Calculations on the (010) surface of InAlS3 [Cmc21] with r2SCAN+rVV10 yield a specific surface energy of 0.13 J/m^2. With RPBE, we obtain for CoCuGa(001) [#10] an E_ads(H) from RPBE of -0.33 eV. Calculations on VO(AsO4) [#5] with HSE06 hybrid DFT yield a calculated direct band gap of 3.94 eV. Calculations on MgPt3B [#99] with r2SCAN meta-GGA yield a ΔHf of -0.54 eV per atom. With PBEsol, we obtain for Si: silicon with 3 H added, structure 08529d an energy relative to the starting structure of -0.15 eV. With r2SCAN meta-GGA, we obtain for NaLuO2 [#15] an ionisation energy of a hydrogen-like donor of 37.25 meV, a donor Bohr radius of 13.4 Å and a total (electronic + ionic) dielectric constant ε0 for screening of a point charge of 14.3. With PET-MAD corrected by r2SCAN, by classical dynamics, we obtain for SrHg2F6 [#71] (element: F, temperature: 800, vacancies: 0) a log Dtr (or upper bound) for F in the ideal lattice from DFT-corrected MLIP MD at T = 800 K of -5.34 cm²/s and a log F-ion conductivity (or upper bound) of the defect-free crystal at 800 K of -0.01 log₁₀ of S/cm. Calculations on CoRhO2(OH)2 [#12] with HSE06 hybrid DFT yield a calculated electronic band gap of 2.90 eV. Calculations on β-PrZnPO [#166] with HSE06 hybrid DFT (remark: 4f levels left out) yield a calculated electronic band gap of 1.98 eV. With DFT (PBE), we obtain for BaTc4Si2 [#65] a mass per unit volume of 7.23 g/cc, a cohesive energy per atom of 5.76 eV per atom and an electronic DOS g(EF) of 0.88 per eV per atom. Calculations on Pt/Rh(111) under +1% strain at 250 °C and 100 Pa with PBE yield a lowest energy of exchange with the subsurface layer of 0.29 eV, an activation barrier for the O + H reaction of 0.80 eV, an activation energy for OH + H of 0.21 eV and a log₁₀(t_clean/s) of -3.91. Calculations on SrLuInO4 [#62] with r2SCAN+rVV10 yield a total magnetic moment per atom of 0.00 Bohr magnetons per atom. Calculations on Pt3Au/Ir(111), 400 °C, 10000 Pa with RPBE (remark: counted from water less hydrogen) yield an O adsorbate energy of 1.93 eV. Calculations on ZnIn2Se4 [#82] with r2SCAN+rVV10 yield a total magnetic moment per atom of 0.00 Bohr magnetons per atom. Calculations on KNO2 [#14] with HSE06 hybrid DFT yield a calculated electronic band gap of 4.49 eV. With r2SCAN meta-GGA, we obtain for Y3Ir2PtSn3 [#189] a total magnetic moment per atom of 0.00 Bohr magnetons per atom. Calculations on La3Mg4Ge4(121) [#71] with r2SCAN meta-GGA yield a specific surface energy of 0.75 J/m^2. Calculations on Ta2B(112) [#140] with r2SCAN meta-GGA yield a specific surface energy of 3.40 J/m^2. Calculations on NdLuNi2C4 [#38] with r2SCAN meta-GGA yield a volume of 12.3 Å³ per atom. Calculations on Li4Re4O8BrF15 [#6] with r2SCAN+rVV10 yield a mass per unit volume of 4.94 g/cc, an energy relative to the most stable decomposition products of 32 meV per atom and a cohesive energy per atom of 4.67 eV per atom. With r2SCAN meta-GGA, we obtain for LaNiAlGe2 [#107] a volume of 18.8 Å³ per atom. With r2SCAN meta-GGA, we obtain for NaCaVO4 [#63] a total magnetic moment per atom of 0.00 Bohr magnetons per atom. With rev-vdW-DF2, we obtain for Pb7PtI16 [#12] a ΔHf of -0.53 eV per atom. With r2SCAN meta-GGA, we obtain for NdRuSi3 [#107] (remark: 4f moments left out) a total magnetic moment per atom of 0.00 Bohr magnetons per atom. With PBEsol, we obtain for C: diamond with 1 B and 1 S added, and 4 C removed, structure 121e99 an energy relative to the starting structure of -0.19 eV. With r2SCAN meta-GGA, we obtain for cubic Laves phase SrPd2(311) a specific surface energy of 1.07 J/m^2. With vdW-DF-cx, we obtain for Hf2Br6Cl [#2] a calculated electronic band gap of 0.33 eV. With DFT (PBE), we obtain for TiAu2 [#139] a mass per unit volume of 14.21 g/cc, an energy relative to the most stable decomposition products of -52 meV per atom, a cohesive energy per atom of 4.24 eV per atom and an electronic DOS g(EF) of 0.48 per eV per atom. With r2SCAN+rVV10, we obtain for Hf2Ga [#140] a volume of 19.4 Å³ per atom. In the lab, it shows a volume of 19.74 Å³/atom (diffraction). Calculations on RuAl with 2% Sn substituted for Al with DFT (PBE) yield an antiphase boundary energy on the slip plane of 705 mJ/m², a cross-slip plane antiphase boundary energy of 982 mJ/m², a solute-induced change in lattice parameter of 0.340 % and a ΔE for site exchange of 2.33 eV. Calculations on Sn incorporated in Ge(001) at ε = +1% under Se exposure with Δμ(Se) = −0.35 eV with LDA yield a Δμ at which the surface clears of -0.617 eV, an averaged surface stress of 1.23 N/m, a phase-boundary distance of 0.27 eV and a ΔE (segregation) of -0.470 eV. With DFT (PBE), we obtain for Cu3Sb4Se8 [#6] a total magnetic moment per atom of 0.00 Bohr magnetons per atom.